Simulation summary

We ran DFT-r2SCAN on HfTi2NbN4 [P2/m, #10] and found that its Nb NQCC (absolute value) is 7.73 MHz and its highest NQR transition frequency for Nb is 1.26 MHz. We ran r²SCAN+rVV10 on LiCuI2 [I-42d, #122] and found that its mean Bader charge on lithium atoms is 0.89 e, its mean Bader charge on copper atoms is 0.38 e and its mean Bader charge on iodine atoms is -0.63 e. We ran DFT-r2SCAN on Mn5Al8 [I-43m, #217] and found that its ΔHf is -0.28 eV atom⁻¹. In experiments on Mn5Al8 (R3m), the formation enthalpy is -40.8 kcal/mol (298 K). We ran DFT-r2SCAN on Ti2NiSi2 [C2/m, #12] and found that its ΔHf is -0.81 eV atom⁻¹. We ran DFT-r2SCAN on GaZrF5 [P21/c] and found that its hole band mass in a direction inclined at 5° to [100] is 7.8 m_0, its mh* (∥ b) is 11 m_0 and its effective mass of holes at 5° to the ab-plane normal is 20 m_0. When Na3PoS2 [Ibam] is calculated with r²SCAN+rVV10, the reflectance at 450 nm is 24 %, the reflectance at 550 nm is 29 %, the reflectance at 633 nm is 23 % and the reflectance at 650 nm is 22 %. We ran r²SCAN+SOC on Cs5AuI4 [I4/m, #87] and found that its valence-band spin splitting is 0.00 meV, its spin-splitting parameter α of the valence band is 0.00 eV Å, its magnitude of the conduction-band spin splitting is 0.00 meV and its spin-splitting coefficient αCB is 0.00 eV Å. We ran r²SCAN+rVV10 on Ag2ZrCl6 [R-3, #148] and found that its VB1–VB2 splitting is 0.00 eV. When FrPt2S3 [R-3m] is calculated with DFT-HSE06, the theoretical minimum direct band gap is 2.21 eV, the theoretical energy gap including spin-orbit interaction is 2.09 eV and the theoretical direct band gap with SOC is 2.09 eV. When Sc6C2OS3 [C2/m, #12] is calculated with DFT-r2SCAN, the ρ × λ (worst axis) is 23.6 ×10⁻¹⁶ Ω m². We ran r²SCAN+rVV10 on CdTe [P42/mnm, #136] and found that its atomic volume is 36.4 Å3/atom. As measured, CdTe (F-43m) has a volume of 34.01 Å³/atom (diffraction). When TlSnSe3 [P-1, #2] is calculated with r²SCAN+rVV10, the main component Vzz of the EFG tensor at Tl is 2.31 ×10²¹ V/m², the ηQ(Tl) is 0.87, the main component Vzz of the EFG tensor at Sn is 3.28 ×10²¹ V/m² and the ηQ(Sn) is 0.99.